## MgLa<sub>6</sub>Sn intermetallic (P4/mmm)
PET-OMat-S (machine-learned potential) results
mean atomic volume: 33.0 Å^3/atom

## cadmium tin oxide CdSn<sub>7</sub>O<sub>8</sub> (Pmm2)
r2SCAN+rVV10 results
mean atomic volume: 16.8 Å^3/atom

## Ag<sub>3</sub>Cu<sub>3</sub>Pt intermetallic (Cmcm)
r²SCAN results
mean atomic volume: 14.5 Å^3/atom

## Sc<sub>2</sub>Ir<sub>3</sub>Zn intermetallic (P-3m1)
GGA-PBEsol results
mean atomic volume: 15.2 Å^3/atom

## FrPbCO<sub>3</sub>F (P-6m2)
r²SCAN results
mean atomic volume: 18.5 Å^3/atom

## Y<sub>3</sub>Al intermetallic (Pm-3m)
GGA-PBEsol results
mean atomic volume: 26.2 Å^3/atom

## lutetium scandium thallium selenide LuScTl<sub>2</sub>Se<sub>4</sub> (P2/m)
PET-OMat-S (machine-learned potential) results
mean atomic volume: 27.5 Å^3/atom

## Ge6Si5C (Cm)
GGA-PBEsol results
mean atomic volume: 19.5 Å^3/atom

## SrSn2O3 (Cmcm)
SCAN results
mean atomic volume: 18.7 Å^3/atom

## cesium silver selenide CsAgSe<sub>4</sub> (P2<sub>1</sub>2<sub>1</sub>2<sub>1</sub>)
SevenNet-l3i5 (machine-learned potential) results
mean atomic volume: 33.2 Å^3/atom
observed: volume 30.79 Å³/atom (diffraction)

## K<sub>2</sub>CdGeSe<sub>4</sub> (I-42m)
r²SCAN results
mean atomic volume: 27.8 Å^3/atom

## palmierite-type Sr<sub>3</sub>V<sub>2</sub>O<sub>8</sub>
PET-OMAD-S+D3(BJ) (machine-learned potential) results
mean atomic volume: 13.4 Å^3/atom
observed: volume 14.10 Å³/atom (diffraction)

## K<sub>2</sub>HOBr (P2<sub>1</sub>/m)
GGA-PBEsol results
mean atomic volume: 22.4 Å^3/atom

## VMo<sub>2</sub> intermetallic (C2/m)
GGA-PBEsol results
mean atomic volume: 14.5 Å^3/atom

## CaMg<sub>5</sub>Ag<sub>2</sub> intermetallic (Immm)
r²SCAN results
mean atomic volume: 23.0 Å^3/atom

## RhNiGe4 (C2/m)
MACE-MPA-0 (machine-learned potential) results
mean atomic volume: 16.7 Å^3/atom

## calcium yttrium titanium phosphide CaY<sub>2</sub>TiP<sub>4</sub> (P2/m)
PET-OMAD-S (machine-learned potential) results
mean atomic volume: 20.2 Å^3/atom

## MgPrPtIn<sub>3</sub> intermetallic (Pmma)
MACE-MPA-0 (machine-learned potential) results
mean atomic volume: 23.4 Å^3/atom

## titanium ruthenium bismuth oxide TiRuBi<sub>2</sub>O<sub>8</sub> (Amm2)
GGA-PBEsol results
mean atomic volume: 12.9 Å^3/atom

## iron tantalum telluride FeTaTe<sub>3</sub> (P2<sub>1</sub>/m)
rev-vdW-DF2 results
mean atomic volume: 25.1 Å^3/atom
observed: FeTaTe3 (P21): volume 25.28 Å³/atom (diffraction)

## InGaSSe2 (R3m)
r2SCAN+D3(BJ) results
mean atomic volume: 24.4 Å^3/atom

## palladium nickel fluoride PdNiF<sub>2</sub> (R-3m)
GGA-PBEsol results
mean atomic volume: 12.4 Å^3/atom

## TaPt<sub>5</sub> intermetallic (Cmmm)
r²SCAN results
mean atomic volume: 15.5 Å^3/atom

## ZrNbO4F (C2/m)
GGA-PBEsol results
mean atomic volume: 18.0 Å^3/atom